hybrid DFT (HSE06) predicts that Cd$_4$ZnS$_5$ (space group R3m, rhombohedral) has a computed least direct gap of 2.20 eV and a computed band gap with spin-orbit coupling of 2.17 eV. hybrid DFT (HSE06) gives YSBr (space group Pmmn, orthorhombic) a computed least direct gap of 3.84 eV. In the lab, ZnInGaO4 (R-3m) shows a band gap of 3.27 eV (powder, optical gap). hybrid DFT (HSE06) predicts that ZnInGaO4 (space group Cmcm) has a computed least direct gap of 2.82 eV and a computed band gap with spin-orbit coupling of 2.74 eV. hybrid DFT (HSE06) predicts that CaHfS$_3$ (calcium hafnium sulfide) (space group Pnma, orthorhombic) has a computed least direct gap of 2.34 eV. hybrid DFT (HSE06) gives BiIn$_3$S$_4$ (space group Cc, monoclinic) a computed least direct gap of 1.20 eV. When Cd0.25Zn0.75S (alloy, P63mc) is measured, the band gap is 3.2 eV (film, optical absorption). hybrid DFT (HSE06) gives CdZn3S4 (space group I-42m) a computed least direct gap of 2.89 eV, a density of 4.27 g/cm³ and an energy above competing phases of 10 meV/atom. hybrid DFT (HSE06) predicts that Hg$_2$NiTeO$_6$ (space group R$\bar{3}$, rhombohedral) has a computed least direct gap of 1.81 eV. hybrid DFT (HSE06) gives LiAgO (space group I4/mmm, tetragonal) a computed least direct gap of 3.07 eV and a computed band gap with spin-orbit coupling of 2.41 eV. hybrid DFT (HSE06) predicts that Cu$_2$ZnSiTeSe$_3$ (space group Cm, monoclinic) has a computed least direct gap of 1.34 eV and a computed band gap with spin-orbit coupling of 1.26 eV. hybrid DFT (HSE06) predicts that Li$_8$NbO$_6$ (space group P$\bar{1}$, triclinic) has a computed least direct gap of 2.02 eV. hybrid DFT (HSE06) gives HfTi$_2$O$_6$ (space group Pbcn, orthorhombic) a computed least direct gap of 4.87 eV and a computed band gap with spin-orbit coupling of 4.85 eV. Experiment gives LaOBr (P4/nmm) an optical gap of 5.35 eV (powder, diffuse reflectance edge) and a density of 6.11 g/cm³ (PbFCl type, X-ray density from lattice constants, X-ray diffraction). hybrid DFT (HSE06) predicts that LaOBr (lanthanum oxide bromide) (space group P4/nmm, tetragonal) has a computed least direct gap of 5.49 eV, a computed band gap with spin-orbit coupling of 5.37 eV, a density of 5.50 g/cm³ and an energy above competing phases of -142 meV/atom.